Computed values

Crystal, Symmetry, measured, Theory, Result
potassium phosphide K3P, P6_3/mmc, -, HSEsol, mean atomic volume 34.0 Å^3/atom
lithium manganese oxide LiMnO2, Pmmn, "Néel temperature = 261.5 K (by neutron diffraction, on a powder)", "r2SCAN linear response, Monte Carlo", T_N (linear response) 221 K